| formula | space group | case | theory | remark | highest optical phonon frequency at Γ [cm⁻¹] | measured |
|---|---|---|---|---|---|---|
| InScO3 | P63/mmc | - | PBE | without LO-TO splitting | 613 | - |
| Ge5SiN8 | F-43m, No. 216 | - | PET-OMat-S (machine-learned potential) | without LO-TO splitting | 814 | - |
| Ga3AlAs4 | I-42m | - | GFN1-xTB (tight binding) | without LO-TO splitting | 323 | - |
| Be2Zn2STe3 | Cm | - | PET-OMAD-S (machine-learned potential) | without LO-TO splitting | 547 | - |
| cubic Na2MoO4 | - | -0.5% [001] uniaxial strain | PBEsol | without LO-TO splitting | 896 | unstrained Na2MoO4 (cubic spinel, Fd-3m): highest zone-centre phonon 888 cm⁻¹ (powder, 300 K, Raman spectroscopy) |
| TaMo | Pm-3m, No. 221 | +1.5% (111) biaxial strain, out-of-plane dimension fixed | SevenNet-l3i5 (machine-learned potential) | without LO-TO splitting | 151 | - |
| LiBeAs | P4/nmm, No. 129 | - | SevenNet-0 (machine-learned potential) | without LO-TO splitting | 491 | - |
| CuH | P63mc, No. 186 | - | PBE | without LO-TO splitting | 1169 | - |
| MoWS4 | P-6m2, No. 187 | biaxial ε_∥ = -2%, (0001) plane | GFN1-xTB (tight binding) | doubtful: it relaxed to a cell whose proportions differ from the given one's by over 8%; without LO-TO splitting | 458 | - |
| HfS2 | P-3m1, No. 164 | lattice fixed to that of HfSe2 | LDA | without LO-TO splitting | 311 | unstrained HfS2 (1T, P-3m1): highest zone-centre phonon 337.4 cm⁻¹ (single crystal, 300 K, Raman scattering) |
| ScHO2 | Cmc21 | at 4 GPa | CHGNet 0.3.0+D3(BJ) (machine-learned potential) | without LO-TO splitting | 2584 | - |
| In3PAs2 | Imm2 | - | PBE | without LO-TO splitting | 293 | - |